Calculated properties

PET-MAD-S 1.6+D3(BJ) (machine-learned potential) gives Ga₇P₃AsSb₃ (space group R3m) a C44 of 35.07 GPa, a Poisson's ratio from the Hill-averaged bulk and shear moduli of 0.249, an empirically predicted hardness H_V of 5.835 GPa, a polycrystalline longitudinal elastic wave velocity v_l of 4.765 km s⁻¹, a polycrystalline transverse sound velocity of 2.754 km s⁻¹ and a θ_D from elastic constants of 316.5 K.
rSCAN predicts that ZnHg₄S₄Te (space group I4̄) has a computed min. direct gap of 0.149 eV.
GGA-PBEsol gives RbIrS₂ (space group R3̄m) a hole conductivity effective mass (directional harmonic mean) of 0.803 mₑ, a modulus of rigidity (Hill average) of 44.11 GPa, a VRH Young's modulus of 111.2 GPa, a C11 of 181.5 GPa and a C12 of 53.19 GPa.
HISS gives Ti₃Nb₃C₄N₂ (space group P4mm) a cell volume per atom of 10 Å^3/atom.
GGA-PBEsol gives Ca₃Hg₂P₄ (space group C2/m) a minimum optical phonon frequency ω_min at the Γ point (imaginary modes negative) of 53.30 cm^-1.
PET-OMAD-S (machine-learned potential) gives CaF2 (space group Pnma) a bulk modulus B_0 of 76 GPa. In experiments on it, the bulk modulus is 74 GPa (α-PbCl2 type, high-pressure phase, extrapolated to zero pressure).
r²SCAN predicts that Mg₃ZnS₂Se₂ (space group C2) has an enthalpy of formation of -1.4 eV per atom.
r²SCAN gives antiperovskite Ni₃ZnC (biaxial ε_∥ = +0.8%, (001) plane) a minimum optical phonon frequency ω_min at the Γ point (imaginary modes negative) of 144.6 cm^-1.
rVV10 gives Rb₂InBiCl₆ (space group R3) (remark: doubtful: it includes the strain energy of another functional's geometry) an enthalpy of formation of -1.6 eV per atom.
LDA predicts that HfW₂TiO₈ (space group Imm2) has a computed band gap of 0.0 eV.
GGA-PBEsol gives TiNbMoZn (space group P4mm) a N(E) within ~0.2 eV of E_F of 0.846 states/eV per atom, an avg. Fermi velocity v_F of 2.878 10⁵ m/s, a modulus of rigidity (Hill average) of 51.23 GPa, a VRH Young's modulus of 139.4 GPa, a C11 of 254.7 GPa and a C12 of 152.7 GPa.
HISS predicts that RbSnInBr₅Cl (space group P1) has a modulus of rigidity (Hill average) of 4.20 GPa, a VRH Young's modulus of 10.90 GPa, a Poisson's ratio from the Hill-averaged bulk and shear moduli of 0.297, a polycrystalline longitudinal elastic wave velocity v_l of 1.982 km s⁻¹, a polycrystalline transverse sound velocity of 1.064 km s⁻¹ and a θ_D from elastic constants of 105.7 K.
r²SCAN predicts that Na₂AcYTe₂S₂ (space group P2/m) has a cell volume per atom of 31 Å^3/atom.
HSE12s predicts that HfIr (space group P4/mmm) has a N(E) within ~0.2 eV of E_F of 0.562 states/eV per atom and an avg. Fermi velocity v_F of 5.992 10⁵ m/s.
GGA-PBEsol gives Rb₂SiGeH₆ (space group Pm) an orientationally averaged electronic relative permittivity ε_r,∞ of 3.901 and a directionally averaged long-wavelength refractive index of 1.975.
r²SCAN predicts that ZnCd4S2Se3 (space group R3m) (+2% biaxial strain in the (0001) plane) has an elastic strain energy of 5.796 meV per atom and a half-trace of the in-plane stress tensor (compression negative) of 1.741 GPa.
GGA-PBEsol gives ZnCdTe2 (space group P-4m2) (1 + 1 superlattice) a directionally averaged lattice thermal conductivity κ_L at room temperature of 6.455 W/(m K), a κ_L perpendicular to c at room temperature of 6.677 W/(m K), a lattice thermal conductivity parallel to c (300 K) of 6.011 W/(m K) and a mean phonon thermal conductivity κ_ph at room temperature, excluding phonon-isotope scattering of 6.615 W/(m K). Measurements on Cd0.5Zn0.5Te (alloy, F-43m) find a thermal conductivity of 2.473 W/(m K) (295 K, photopyroelectric diffusivity and effusivity).
r²SCAN predicts that B1 GaN (biaxial ε_∥ = -3%, (111) plane) has a cell volume per atom of 9 Å^3/atom. Experiment gives unstrained GaN (P63mc) a volume of 11.52 Å³/atom (diffraction).
r2SCAN+D3(BJ) predicts that FrAgCu₂Se₂ (space group C2/m) (biaxial ε_∥ = +1%, (010) plane) has a cell volume per atom of 31 Å^3/atom.
r²SCAN predicts that In₂AlP₂As (space group Cm) (0.5 GPa) (remark: without LO-TO splitting) has a top zone-centre optical mode of 409 cm^-1.
HSE gives ZrCuSn (space group P6₃mc) (biaxial ε_∥ = +1.5%, (0001) plane) an elastic strain energy of 6.139 meV per atom and a half-trace of the in-plane stress tensor (compression negative) of 3.477 GPa.
GGA-PBEsol gives Mg3ZnSe2Te2 (space group C2) a conduction-band effective mass of 0.15 mₑ.
PET-MAD-S 1.6 (machine-learned potential) gives ZnTe (space group P6₄22) (+1.5% [0001] uniaxial strain) a cell volume per atom of 26 Å^3/atom. In the lab, unstrained ZnTe (F-43m) shows a volume of 28.22 Å³/atom (diffraction).
r²SCAN gives CuYSe₂ (space group P3m1) a cell volume per atom of 27 Å^3/atom.